Computed values

We ran rVV10 on Sc$_{2}$SnTe$_{4}$ (#166) (with the lattice vectors of GeSc$_{2}$Te$_{4}$) (remark: doubtful: the gap is so narrow that the bands may be inverted) and found that its hole mass (harmonic mean over directions) is 0.644 m_e.
When HfMo$_{2}$Ti (#10) (under an applied pressure of 4.5 GPa) is calculated with DFT-PBEsol, the lattice constant a is 2.851 Å, the lattice constant b is 4.315 Å, the lattice constant c is 5.318 Å, the density is 10.73 g/cm³, the mean distance to the nearest neighbour is 2.670 Å and the shortest distance from Hf to its first shell of neighbours is 2.709 Å.
When AuBiLi$_{2}$ (#216) is calculated with PBEsol+SOC (remark: doubtful: the k-mesh, or the interpolation on it, may be too coarse), the density of states within about 0.2 eV of the Fermi level is 0.091 states/eV per atom.
We ran revTPSS on CFeRe$_{2}$Sn (#123) (remark: not the ground state) and found that its net magnetic moment is 0.29 μB per atom.
We ran DFT-PBEsol on Au$_{3}$Pd (#187) and found that its density of states within about 0.2 eV of the Fermi level is 0.414 states/eV per atom, its mean Fermi velocity is 8.134 10⁵ m/s, its shear modulus (Hill average) is 36.92 GPa, its Young's modulus (Hill average) is 103.7 GPa, its elastic constant C11 is 251.9 GPa and its elastic constant C12 is 172.7 GPa.
When CdS (P-6m2) is calculated with r2SCAN+rVV10, the volume is 20.7 Å³ per atom. In the lab, CdS (F-43m) shows a volume of 24.81 Å³/atom (diffraction).
We ran PET-MAD-S 1.6+D3(BJ) (machine-learned potential) on HfPtS$_{4}$ (#10) (-1.5% biaxial strain parallel to (100)) and found that its volume is 20.2 Å³ per atom.
We ran HSE06@PBE on CdSe$_{2}$Zn (#156) and found that its calculated band gap is 1.45 eV. Measurements on CdSe2Zn (alloy, F-43m) find a band gap of 2.1 eV (experimental value quoted from Adachi's 2009 compilation).
When W3CoSi8 (Immm) is calculated with DFT-PBEsol, the density is 8.853 g/cm³, the mean distance to the nearest neighbour is 2.537 Å, the lattice constant a is 4.510 Å, the lattice constant b is 7.722 Å, the lattice constant c is 8.995 Å and the mean distance from the Co site to its 10 nearest neighbours is 2.552 Å.
We ran PW91 on CoO (cobalt monoxide) (#131) and found that its density of states within about 0.2 eV of the Fermi level is 1.183 states/eV per atom, its mean Fermi velocity is 1.509 10⁵ m/s, its spin polarisation near the Fermi level is -65.39 % and its largest spin moment on one atom is 0.377 μB. Experiment gives CoO (rock salt, Fm-3m) an ordered moment of 3.8 μB (for Co).
When B20 cobalt monogermanide (#198) (under an applied pressure of 2 GPa) is calculated with DFT-PBEsol (remark: without LO-TO splitting), the highest zone-center phonon frequency is 303 cm⁻¹.
We ran DFT-PBE on CdPbS$_{2}$ (#160) (with the lattice vectors of CdHgS$_{2}$) and found that its lowest optical phonon at the zone centre (negative if imaginary) is -31.21 cm⁻¹.
We ran DFT-PBEsol on FeTaO$_{4}$ (iron(III) tantalate) (#22) (under uniaxial strain of -0.8% in the [100] direction) and found that its lattice constant a is 5.415 Å, its lattice constant b is 5.416 Å, its lattice constant c is 9.965 Å, its density is 6.836 g/cm³, its mean distance to the nearest neighbour is 1.961 Å and its shortest distance from Fe to its first shell of neighbours is 1.967 Å.
When In2GaAlO6 (Cm) (+4.5% biaxial strain in the (001) plane, other dimensions held) is calculated with DFT-PBEsol, the calculated band gap is 1.07 eV.
When AsCNbTi (#160) is calculated with PET-OMat-S (machine-learned potential), the volume is 14.1 Å³ per atom.
We ran DFT (LDA) on Ti3MoSi2C6 (C2) and found that its density of states within about 0.4 eV of the Fermi level is 0.461 states/eV per atom.